Computed values

With MACE-MPA-0 (machine-learned potential), we obtain for Ti₂Mo₂Ru (space group I4/mmm, #139) ([100] axis strained uniaxially by +1.2%) a volume of 15.6 Å³/atom.
With LDA, we obtain for C₂Cl₃N (space group Cmc2₁, #36) (external pressure of 3 GPa) a hole mass (harmonic mean over directions) of 1.746 m_e.
Calculations on Na₂Cu₂CaBi₂ (space group R3̄m, #166) with HSE06 yield a calculated band gap of 0.00 eV.
Calculations on Mg₂TiSiN₄ (space group Pmn2₁, #31) ((001) biaxial strain, ε = +1%) with DD-RSH-CAM yield a calculated smallest direct gap of 5.097 eV.
Calculations on Al₂ZnSnN₄ (space group Pm, #6) with PET-OMAD-S (machine-learned potential) yield a bulk modulus of 168 GPa.
Calculations on Mg₂RhAl₃ (space group R3̄m, #166) with PET-MAD-S 1.6 (machine-learned potential) yield a volume of 16.7 Å³/atom.
With rVV10, we obtain for CH₈AsN₃O₄ (space group P2₁/c, #14) (external pressure of 2 GPa) a volume of 8.6 Å³/atom. In the lab, CH8AsN3O4 (P21/c) at ambient pressure shows a volume of 9.58 Å³/atom (295 K, diffraction).
With LDA, we obtain for Na₆Si₂O₇ (space group P2/c, #13) ((001) biaxial strain, ε = +2%) a calculated band gap of 3.23 eV.
With PBEsol, we obtain for GdAuOSe (space group P4/nmm, #129) a density of 10.44 g/cm³, a mean distance to the nearest neighbour of 2.529 Å, a lattice constant a of 3.929 Å, a lattice constant c of 9.263 Å and a mean distance from the Au site to its 8 nearest neighbours of 2.786 Å.
With PBEsol, we obtain for NiPd (space group Pmma, #51) (external pressure of 9 GPa) a net moment of 0.52 μB/atom.
Calculations on ordered In₀.₂Al₀.₈P₀.₈As₀.₂ (space group R3m, #160) with PBEsol yield a hole mass (harmonic mean over directions) of 0.333 m_e.
Calculations on Ac₂SeTeF₂ (space group P3̄m1, #164) with HSE06 yield a calculated band gap of 2.27 eV.
Calculations on AgBiSiSe4 (space group I-4) with PBEsol yield a mean electron mass of 0.42 m_e.
With LDA, we obtain for ordered Tl₂S₀.₅Se₀.₅ (space group C2/m, #12) ((010) biaxial strain, ε = -2.4%) a density of states within about 0.2 eV of the Fermi level of 0.102 states/eV per atom.
Calculations on In₃GaAl₂As₅P (space group Cm, #8) with LAK yield an onset of strong absorption (10 per μm) of 2.373 eV, a reflectance at 589 nm of 31.70 %, a refractive index at 589 nm of 3.556, an extinction coefficient at 589 nm of 0.264, a refractive index at 193 nm of 1.417 and an extinction coefficient at 193 nm of 2.642.
With PBEsol, we obtain for Ca₈Pd₆CuAg (space group Fmm2, #42) (-4.5% biaxial strain parallel to (100), zero out-of-plane strain) a density of states within about 0.4 eV of the Fermi level of 0.376 states/eV per atom, an energy relative to the unstrained cell of 42.21 meV/atom and a mean in-plane stress, positive in tension of -7.074 GPa.
Calculations on Sr₂MgSn₃ (space group Cm, #8) with PET-OMat-S (machine-learned potential) (remark: without LO-TO splitting) yield a top optical phonon of 229 cm-1.
Calculations on Ga₂Al₂NSb₃ (space group P3m1, #156) (constrained to the Ga₂Al₂NAs₃ lattice) with PBEsol yield a calculated band gap of 0.00 eV.
Calculations on ZrTaTi₂V₂Ru₂ (space group P4̄m2, #115) with MS-PBEl (remark: doubtful: it includes the strain energy of another functional's geometry) yield an energy of formation of -0.34 eV/atom.
Calculations on Fe₅Co₂Ni (space group R3m, #160) with MACE-MPA-0 (machine-learned potential) yield a volume of 11.7 Å³/atom.
With PBEsol, we obtain for Cr₆InP (space group Pm3̄, #200) (constrained to the Cr₆AlP lattice) a bulk modulus of 307 GPa.
Calculations on ordered Y₃Sc₀.₅In₀.₅N₄ (space group P2/m, #10) ((100) biaxial strain, ε = -0.5%) with r²SCAN yield a calculated band gap of 0.89 eV.
With PBEsol+SOC, we obtain for WVPd4 (space group P4/mmm) a density of states within about 0.2 eV of the Fermi level of 0.917 states/eV per atom.
With r²SCAN, we obtain for Ba₂CoZnO₂S₂ (space group P3m1, #156) (constrained to the Sr₂CoZnO₂S₂ lattice) an onset of strong absorption (10 per μm) of 3.303 eV, a reflectance at 589 nm of 16.59 %, a refractive index at 589 nm of 2.350, an extinction coefficient at 589 nm of 0.215, a refractive index at 193 nm of 2.210 and an extinction coefficient at 193 nm of 1.154.
With HSE06, we obtain for Ti6C3S2 (space group C2/m) (+2% biaxial strain in the (100) plane) a calculated band gap of 0.00 eV.
Calculations on Sr₂Fe₃O₃S₂ (space group Pbam, #55) with GAM (remark: doubtful: it includes the strain energy of another functional's geometry) yield an energy of formation of -1.13 eV/atom.
Calculations on Cd₄Sn₃Se₂Te₅ (space group R3m, #160) with PET-OMat-S (machine-learned potential) yield a volume of 29.0 Å³/atom.
Calculations on C₃₄H₄₄ (space group P1̄, #2) (external pressure of 4.5 GPa) with HISS yield a mean electron mass of 1.79 m_e.
Calculations on BaAl₂TiO₆ (space group R32, #155) with rigid-ion Morse (force field) yield a lowest optical phonon at the zone centre (negative if imaginary) of -202.6 cm⁻¹.
Calculations on Mn₄Fe₈CoNi (space group C2, #5) with MACE-MPA-0 (machine-learned potential) yield an energy of formation of 0.06 eV/atom.
Calculations on MnFe₂Pd₂Ni₇ (space group Pmm2, #25) (+3% biaxial strain parallel to (001), zero out-of-plane strain) with PBEsol yield a density of states within about 0.4 eV of the Fermi level of 0.885 states/eV per atom, a spin polarisation near the Fermi level of -46.48 %, a largest spin moment on one atom of 3.466 μB and a mean in-plane stress, positive in tension of 11.56 GPa.
With rigid-ion Morse (force field), we obtain for monoclinic CaGe₂O₅ (+3.6% shear, axes [100] and [010]) an energy relative to the unstrained cell of 2.769 meV/atom and a shear stress of 2.070 GPa.